DFT results

Ti4Nb4Rh in No. 139 by PET-MAD-S 1.6 (machine-learned potential) (remark: doubtful: the cell is unstable against strain in DFT) => C44 30.76 GPa, Hill-averaged Poisson ratio 0.376, polycrystalline longitudinal sound velocity 5.012 km s⁻¹, polycrystalline transverse sound velocity 2.236 km s⁻¹, Θ_D (elastic) 292.4 K
ZrNb3Al2C2 in No. 156 by PET-OMAD-S (machine-learned potential) => C44 116.9 GPa, Hill-averaged Poisson ratio 0.224, polycrystalline longitudinal sound velocity 6.735 km s⁻¹, polycrystalline transverse sound velocity 4.018 km s⁻¹, Θ_D (elastic) 537.9 K
MgIn2Ga2 in No. 127 by PET-MAD-S 1.6 (machine-learned potential) => C44 3.96 GPa, Hill-averaged Poisson ratio 0.411, polycrystalline longitudinal sound velocity 3.068 km s⁻¹, polycrystalline transverse sound velocity 1.191 km s⁻¹, Θ_D (elastic) 143.4 K
K3H2Cl in No. 164 by PBEsol => C44 11.97 GPa, Hill-averaged Poisson ratio 0.230, polycrystalline longitudinal sound velocity 4.060 km s⁻¹, polycrystalline transverse sound velocity 2.405 km s⁻¹, Θ_D (elastic) 271.1 K
RuTlF6 in No. 166 by SevenNet-0 (machine-learned potential) => C44 4.48 GPa, Hill-averaged Poisson ratio 0.341, polycrystalline longitudinal sound velocity 2.288 km s⁻¹, polycrystalline transverse sound velocity 1.123 km s⁻¹, Θ_D (elastic) 146.5 K
Co2Cu2Al in No. 166 by EAM (force field) => C44 33.82 GPa, Hill-averaged Poisson ratio 0.339, polycrystalline longitudinal sound velocity 4.683 km s⁻¹, polycrystalline transverse sound velocity 2.311 km s⁻¹, Θ_D (elastic) 334.3 K
Ca4Pd2N in No. 139 by PET-OMat-S (machine-learned potential) => C44 13.93 GPa, Hill-averaged Poisson ratio 0.311, polycrystalline longitudinal sound velocity 4.464 km s⁻¹, polycrystalline transverse sound velocity 2.340 km s⁻¹, Θ_D (elastic) 270.6 K
La4Ag3Cu in No. 123 by PET-OMAD-S (machine-learned potential) => C44 19.25 GPa, Hill-averaged Poisson ratio 0.411, polycrystalline longitudinal sound velocity 3.059 km s⁻¹, polycrystalline transverse sound velocity 1.187 km s⁻¹, Θ_D (elastic) 135.9 K
RbAgGaF6 in No. 5 by SevenNet-0 (machine-learned potential) (remark: doubtful) => C44 8.51 GPa, Hill-averaged Poisson ratio 0.351, polycrystalline longitudinal sound velocity 3.158 km s⁻¹, polycrystalline transverse sound velocity 1.512 km s⁻¹, Θ_D (elastic) 191.2 K
Ir2Co3Ag in No. 156 by SevenNet-0 (machine-learned potential) => C44 41.12 GPa, Hill-averaged Poisson ratio 0.374, polycrystalline longitudinal sound velocity 4.628 km s⁻¹, polycrystalline transverse sound velocity 2.075 km s⁻¹, Θ_D (elastic) 293.9 K
La2AgCu in No. 123 by PET-OMAD-S (machine-learned potential) => C44 20.14 GPa, Hill-averaged Poisson ratio 0.408, polycrystalline longitudinal sound velocity 3.145 km s⁻¹, polycrystalline transverse sound velocity 1.238 km s⁻¹, Θ_D (elastic) 143.5 K
Y2FeGa6 in Fm-3m by r2SCAN => C44 21.12 GPa, largest local spin magnetic moment μ_spin 2.398 μ_B, Hill-averaged Poisson ratio 0.316, polycrystalline longitudinal sound velocity 4.501 km s⁻¹, polycrystalline transverse sound velocity 2.335 km s⁻¹, Θ_D (elastic) 296.5 K
Zr2Pd2InBi in I-42d by PET-OMAD-S (machine-learned potential) => C44 50.88 GPa, max. Γ phonon freq. (computed cell) 201.2 cm⁻¹, Hill-averaged Poisson ratio 0.310, polycrystalline longitudinal sound velocity 4.370 km s⁻¹, polycrystalline transverse sound velocity 2.291 km s⁻¹, Θ_D (elastic) 274.3 K
CrMn2Al in No. 123 by MACE-MPA-0 (machine-learned potential) => C44 114.3 GPa, Hill-averaged Poisson ratio 0.206
Mg2AgInSe4 in No. 121 by HSE06 => C44 23.17 GPa, Hill-averaged Poisson ratio 0.352, polycrystalline longitudinal sound velocity 3.968 km s⁻¹, polycrystalline transverse sound velocity 1.897 km s⁻¹, Θ_D (elastic) 211.2 K
RbBr in No. 160 by r2SCAN => C44 9.36 GPa, Hill-averaged Poisson ratio 0.297, polycrystalline longitudinal sound velocity 2.600 km s⁻¹, polycrystalline transverse sound velocity 1.397 km s⁻¹, Θ_D (elastic) 134.1 K; vs measured: RbBr (Fm-3m): Poisson's ratio = 0.267 (298.15 K), Debye temperature = 130 K (calorimetric, fit at T near theta/2); RbBr (rock salt, Fm-3m): longitudinal speed of sound = 2.585 km/s (single crystal, 295 K, Hill average of single-crystal constants, ultrasonic pulse), transverse speed of sound = 1.387 km/s (single crystal, 295 K, Hill average of single-crystal constants, ultrasonic pulse)
Sr3Pt in No. 182 by SevenNet-l3i5 (machine-learned potential) => C44 10.11 GPa, Hill-averaged Poisson ratio 0.297, polycrystalline longitudinal sound velocity 2.695 km s⁻¹, polycrystalline transverse sound velocity 1.449 km s⁻¹, Θ_D (elastic) 138.0 K
BaZrP2 in No. 166 by PET-OMAD-S (machine-learned potential) => C44 59.94 GPa, Hill-averaged Poisson ratio 0.262, polycrystalline longitudinal sound velocity 5.113 km s⁻¹, polycrystalline transverse sound velocity 2.903 km s⁻¹, Θ_D (elastic) 332.7 K
Sc2Zr3Zn2 in No. 160 by SevenNet-l3i5 (machine-learned potential) => C44 16.63 GPa, Hill-averaged Poisson ratio 0.388, polycrystalline longitudinal sound velocity 3.925 km s⁻¹, polycrystalline transverse sound velocity 1.679 km s⁻¹, Θ_D (elastic) 205.9 K
chalcopyrite AgAlSe2 in No. 122 by r2SCAN => C44 21.40 GPa, Hill-averaged Poisson ratio 0.365, polycrystalline longitudinal sound velocity 4.103 km s⁻¹, polycrystalline transverse sound velocity 1.891 km s⁻¹, Θ_D (elastic) 218.2 K
InSbTe2 in R-3m by SevenNet-l3i5 (machine-learned potential) => C44 21.29 GPa, Hill-averaged Poisson ratio 0.287
Cd3Zn2SeTe4 in No. 160 by Stillinger-Weber (force field) => C44 18.60 GPa, Hill-averaged Poisson ratio 0.306, polycrystalline longitudinal sound velocity 3.673 km s⁻¹, polycrystalline transverse sound velocity 1.942 km s⁻¹, Θ_D (elastic) 207.2 K
CsO4I in No. 141 by MACE-MPA-0 (machine-learned potential) => C44 6.87 GPa, max. Γ phonon freq. (computed cell) 817.3 cm⁻¹, Hill-averaged Poisson ratio 0.344, polycrystalline longitudinal sound velocity 2.288 km s⁻¹, polycrystalline transverse sound velocity 1.117 km s⁻¹, Θ_D (elastic) 127.4 K
Ca2AuO2Cl in No. 166 by SevenNet-0 (machine-learned potential) => C44 15.11 GPa, Hill-averaged Poisson ratio 0.346, polycrystalline longitudinal sound velocity 4.390 km s⁻¹, polycrystalline transverse sound velocity 2.128 km s⁻¹, Θ_D (elastic) 264.2 K
Ti8C3P2N3 in No. 164 by MACE-MPA-0 (machine-learned potential) => C44 189.8 GPa, Hill-averaged Poisson ratio 0.238
RuCuZn2 in No. 166 by SevenNet-l3i5 (machine-learned potential) => C44 29.61 GPa, Hill-averaged Poisson ratio 0.383, polycrystalline longitudinal sound velocity 4.757 km s⁻¹, polycrystalline transverse sound velocity 2.068 km s⁻¹, Θ_D (elastic) 289.8 K
RbLiSnF6 in No. 149 by SevenNet-l3i5 (machine-learned potential) => C44 12.86 GPa, Hill-averaged Poisson ratio 0.296, polycrystalline longitudinal sound velocity 3.516 km s⁻¹, polycrystalline transverse sound velocity 1.892 km s⁻¹, Θ_D (elastic) 241.6 K
HfTaC2 in No. 129 by PET-OMat-S (machine-learned potential) => C44 158.8 GPa, Hill-averaged Poisson ratio 0.219, polycrystalline longitudinal sound velocity 6.195 km s⁻¹, polycrystalline transverse sound velocity 3.717 km s⁻¹, Θ_D (elastic) 537.4 K
WCr2 in No. 194 by PET-OMat-S (machine-learned potential) => C44 40.61 GPa, Hill-averaged Poisson ratio 0.391, polycrystalline longitudinal sound velocity 5.095 km s⁻¹, polycrystalline transverse sound velocity 2.152 km s⁻¹, Θ_D (elastic) 307.0 K
MnCo3 in No. 187 by PET-OMat-S (machine-learned potential) => C44 92.17 GPa, Hill-averaged Poisson ratio -0.010, polycrystalline longitudinal sound velocity 4.825 km s⁻¹, polycrystalline transverse sound velocity 3.428 km s⁻¹, Θ_D (elastic) 502.7 K
MgGa2Se4 in No. 111 by SevenNet-0 (machine-learned potential) => C44 21.95 GPa, Hill-averaged Poisson ratio 0.283, polycrystalline longitudinal sound velocity 3.766 km s⁻¹, polycrystalline transverse sound velocity 2.071 km s⁻¹, Θ_D (elastic) 231.1 K
CoAg3Al3 in No. 160 by MACE-MPA-0 (machine-learned potential) => C44 27.75 GPa, Hill-averaged Poisson ratio 0.357, polycrystalline longitudinal sound velocity 4.386 km s⁻¹, polycrystalline transverse sound velocity 2.071 km s⁻¹, Θ_D (elastic) 276.2 K